Hf2ZrMoN4 [Pmmm]; DFT (r2SCAN); calculated density 10.97 g/cm³; mean NN distance 2.225 Å; lattice parameter a 3.180 Å; b lattice parameter 4.523 Å; c-axis length 6.318 Å; average Mo-site bond length (6 nearest neighbors) 2.255 Å
K2CaSnGeS4 [Cm]; DFT (PBEsol); calculated density 3.160 g/cm³; mean NN distance 2.629 Å; lattice parameter a 16.45 Å; b lattice parameter 3.907 Å; c-axis length 8.070 Å; conventional unit cell angle β 117.5 degrees
Ta4Ru3 [P6/mmm]; DFT (r2SCAN); calculated density 14.96 g/cm³; mean NN distance 2.639 Å; lattice parameter a 5.146 Å; c-axis length 4.971 Å; average Ru-site bond length (12 nearest neighbors) 2.775 Å
FeSi [Pm-3m], (110)-plane biaxial strain: +1%; DFT (r2SCAN); calculated density 6.797 g/cm³; mean NN distance 2.356 Å; distance from iron to the closest atom in its first coordination shell 2.356 Å; longest Fe–neighbour distance in the first coordination sphere 2.385 Å; perpendicular strain ε⊥ along the (110) normal -0.821 %; vs experiment: unstrained FeSi (cubic, P213): density 6.1 g/cm³ (298 K)
AlN [R3m]; DFT (r2SCAN); calculated density 3.271 g/cm³; mean NN distance 1.889 Å; lattice parameter a 3.094 Å; c-axis length 37.65 Å; smallest separation between any aluminum atom and another atom 1.887 Å; vs experiment: AlN (point group 6mm, P63mc): density 3.26 g/cm³
ordered Ta0.75Nb0.25Pt [Fmm2]; DFT (r2SCAN); calculated density 18.15 g/cm³; mean NN distance 2.784 Å; lattice parameter a 5.576 Å; b lattice parameter 9.274 Å; c-axis length 10.02 Å; Nb–neighbour distance averaged over the 12 closest atoms 2.841 Å
iridarsenite (IrAs2) [P2_1/c]; DFT (r2SCAN); calculated density 10.71 g/cm³; mean NN distance 2.444 Å; lattice parameter a 6.093 Å; b lattice parameter 6.099 Å; c-axis length 6.192 Å; conventional unit cell angle β 112.9 degrees; vs experiment: density 10.9 g/cm³ (iridarsenite, calculated from X-ray cell), a = 6.055, b = 6.072, c = 6.159 Å (powder, on the paper's own axes)
Y4Lu2WO12 [P-1]; DFT (r2SCAN); calculated density 7.120 g/cm³; mean NN distance 2.084 Å; lattice parameter a 6.361 Å; b lattice parameter 6.399 Å; c-axis length 6.446 Å; Y–neighbour distance averaged over the 7 closest atoms 2.340 Å